{"compound": "CrTeSe4", "space_group": "P2/c, #13", "method": "r²SCAN+rVV10", "density [g/cm³]": 5.71, "energy above competing phases [meV/atom]": 11, "cohesive energy [eV/atom]": 3.19, "states at Fermi level [per eV per atom]": 0.19}
{"compound": "Ca2Ti2O5Br2", "space_group": "I4/mmm", "method": "r²SCAN+rVV10", "formation energy [eV/atom]": -3.14}
{"compound": "Y6Tl3O2", "space_group": "I4/mmm, #139", "method": "r²SCAN+rVV10", "bulk modulus [GPa]": 77}
{"compound": "Ca3Ni4Ge4", "space_group": "I-43m", "method": "r2SCAN meta-GGA", "volume [Å³/atom]": 17.6}
{"compound": "Nb5Te2", "space_group": "I4/mmm", "method": "r²SCAN+rVV10", "calculated band gap [eV]": 0.00}
{"compound": "MgZnNiMnTi4O12", "space_group": "P1, #1", "system": "(010) slab, on: anion, u: Ni 6", "method": "r²SCAN+U with 6 eV on Ni", "adsorption energy of H on an anion [eV]": 0.32}
{"compound": "TiAl3", "space_group": "I4/mmm, #139", "method": "r2SCAN meta-GGA", "mean energy of a set of vacancies [eV]": 1.64}
{"compound": "ordered Mg0.5Cd0.5Te0.75Se0.25", "space_group": "P-4m2, #115", "method": "DD-r²SCANH with spin-orbit coupling", "excess of the least direct gap over the band gap by DD-r2SCANH [eV]": 0.00}
{"compound": "PbS", "space_group": "Pnma, #62", "system": "Bi_Pb center", "method": "the study of a defect (r²SCAN+rVV10, against HSE06's band edges)", "defect's formation energy in mid-gap, under the growth that favours it [eV]": -0.05}
{"compound": "ZrFe3", "space_group": "P-4m2, #115", "method": "r2SCAN meta-GGA", "bulk modulus [GPa]": 145}
{"compound": "Ca2VO3", "space_group": "C2/m, #12", "method": "r²SCAN+U", "calculated least direct gap [eV]": 2.70}
{"compound": "Ru3Ir5", "space_group": "I-4m2, #119", "method": "r2SCAN meta-GGA", "elongation of the equilibrium shape": 1, "flatness of the equilibrium shape": 1.008, "mean surface energy of the equilibrium shape [J/m²]": 2.82, "formation energy of a 5 nm particle [eV per atom]": 0.283, "sphericity of the equilibrium shape": 0.92}
{"compound": "PrNi2Si2", "space_group": "I4/mmm", "system": "(112) surface", "method": "the study of adsorption in HSE06+D4 (starting from r²SCAN's structures)", "adsorption energy of H by HSE06+D4 [eV]": -0.646}
{"compound": "Zr4ZnSi", "space_group": "P4/mcc, #124", "system": "(110) slab", "method": "r2SCAN meta-GGA", "surface energy [J/m2]": 2.02}
{"compound": "CuZn3InS5", "space_group": "C2221, #20", "method": "DD-r²SCANH with spin-orbit coupling", "calculated band gap [eV]": 2.26}
{"compound": "Ca2OsAl3", "space_group": "P63/mmc, #194", "system": "(11-20) slab", "method": "r2SCAN meta-GGA", "surface energy [J/m2]": 1.14}
{"compound": "Zr6N", "space_group": "P-31m, #162", "system": "(20-21) slab", "method": "r2SCAN meta-GGA", "work function [eV]": 3.20}
{"compound": "scheelite-type KTcO4", "space_group": "I41/a", "method": "r²SCAN+rVV10", "formation energy [eV/atom]": -1.88, "measured": "formation enthalpy -1022 kJ/mol (assessed cycle from measured solution and combustion enthalpies)"}
{"compound": "CsYS2", "space_group": "R-3m, #166", "method": "r²SCAN+rVV10", "volume [Å³/atom]": 28.7}
{"compound": "Ti3GeO8", "space_group": "C222, #21", "system": "Mo_Ti center", "method": "the study of a defect (r²SCAN, against HSE06's band edges)", "defect's formation energy in mid-gap, under the growth that favours it [eV]": -1.03}
{"compound": "Ag8In8AsTe7Se8", "space_group": "C2, #5", "method": "HSEsol", "volume [Å³/atom]": 29.4}
{"compound": "PtB", "space_group": "R-3m, #166", "method": "r2SCAN meta-GGA", "magnetic moment [μB/atom]": 0.00}
{"compound": "FeNi", "space_group": "I41/amd, #141", "method": "r2SCAN meta-GGA", "formation energy [eV/atom]": -0.06}
{"compound": "Sr2ScGaO5", "space_group": "Ima2, #46", "method": "r²SCAN+rVV10", "volume [Å³/atom]": 14.1}
{"compound": "CuGa3As2Te2", "space_group": "P-4m2, #115", "system": "(001) slab", "method": "RPBE", "remark": "relaxed again to a volume 9% larger than its try's", "adsorption energy of H by RPBE [eV]": 1.21}
{"compound": "SrSiN2", "space_group": "P21/c, #14", "system": "face: (0 1 0)", "method": "a search for surface states (r²SCAN)", "calculated part of the gap that surface states fill [eV]": 0.93, "calculated reach of filled surface states into the gap [eV]": 0.16, "calculated reach of empty surface states into the gap [eV]": 0.77}
{"compound": "Zn2As2O7", "space_group": "C2/c", "method": "r²SCAN+rVV10", "density [g/cm³]": 4.92, "energy above competing phases [meV/atom]": 11, "cohesive energy [eV/atom]": 4.20}
{"compound": "SrPd2Zn3", "space_group": "P6/mmm", "method": "MS2", "volume [Å³/atom]": 17.9}
{"compound": "Ba2SrUO6", "space_group": "Fm-3m, #225", "method": "HSE06 hybrid DFT", "complexity factor of the electrons in HSE06": 0.1, "least vertical distance from the electrons' band to the next, near its edge, in HSE06 [eV]": 0.67, "assured complexity factor of the electrons in HSE06": 0.1, "assured density-of-states mass of the electrons in HSE06 [mₑ]": 24.83, "least vertical distance from the electrons' band to the next, near its edge, in HSE06, up to 5 eV [eV]": 0.67}
{"compound": "Co2MnGe", "space_group": "Fm-3m", "system": "(110) surface", "method": "RPBE", "adsorption energy of O by RPBE [eV]": -0.388}
{"compound": "orthorhombic Cu2ZnGeS4", "method": "the study of doping limits (r²SCAN, against HSE06's band edges)", "n-type doping limit below the conduction-band bottom [eV]": 0.91, "p-type doping limit above the valence-band top [eV]": 0.19}
{"compound": "Cu2SnS3", "space_group": "Cc, #9", "method": "B3LYP", "magnetic moment [μB/atom]": 0.00}